- Nowotny–Juza LiZnP, under 6 GPa pressure: rSCAN volume 14 Å³ per atom; vs experiment: LiZnP (F-43m) at ambient pressure: volume 16.08 Å³/atom (diffraction)
- HfTa2WC4 (Pmm2): PET-OMAD-S (machine-learned potential) volume 11 Å³ per atom
- ordered Sr0.5Ca0.5I2 (P2/m), -2% equibiaxial strain in (100): SevenNet-0+D3(BJ) (machine-learned potential) volume 41 Å³ per atom
- Sr2YScNi4Zn2 (C222): PET-OMat-S (machine-learned potential) volume 20 Å³ per atom
- chalcopyrite ZnSiP2: r2SCAN+SOC volume 19 Å³ per atom
- Cr4C5 (I4/m): r2SCAN volume 9 Å³ per atom
- CuSbN2 (I-42d): r2SCAN volume 13 Å³ per atom
- LaBiRuAlO6 (R3), under 6 GPa pressure: r2SCAN+D3(BJ) volume 11 Å³ per atom
- half-Heusler HfCoBi: PBEsol volume 19 Å³ per atom
- HfPdZn4 (P4/mmm): r2SCAN volume 15 Å³ per atom
- K2NaIrH6 (Fm-3m), -1.6% biaxial strain in the (110) plane: OFR2 volume 12 Å³ per atom
- MgLaNi2Bi2 (P-3m1): SevenNet-0 (machine-learned potential) (remark: doubtful: it relaxed to a cell whose proportions differ from the given one's by over 8%) volume 23 Å³ per atom
- BaSr2Ga3 (P-1): PET-OMAD-S (machine-learned potential) volume 35 Å³ per atom
- TiO (P-62m): SCAN volume 10 Å³ per atom; vs experiment: TiO (Fm-3m): volume 9.89 Å³/atom (diffraction)
- VFeCoSi (F-43m): r2SCAN volume 11 Å³ per atom
- Cs5HBrF3 (Cm): r2SCAN volume 32 Å³ per atom
- In2Te5 (I4/m): PBEsol volume 33 Å³ per atom; vs experiment: In2Te5 (C2/c): volume 35.19 Å³/atom (diffraction)
- PtMnSe4 (P2/m): LDA (remark: not the ground state; doubtful: it relaxed to a cell whose proportions differ from the given one's by over 8%) volume 19 Å³ per atom
- In3Al2GaSb6 (C2/m): BLYP volume 29 Å³ per atom
- ordered Al0.5Ga1.5SbBi (Fmm2): PBEsol volume 30 Å³ per atom
- VGeSi (I4mm): PET-OMAD-S (machine-learned potential) volume 13 Å³ per atom
- YPtSn (P63mc): r2SCAN+SOC volume 22 Å³ per atom
- InBNP (P3m1), at 5 GPa: PBEsol0 volume 13 Å³ per atom
- Sr2PbO4 (P21/m), under 4 GPa pressure: PBEsol volume 17 Å³ per atom; vs experiment: Sr2PbO4 (Pbam) at ambient pressure: volume 15.47 Å³/atom (diffraction)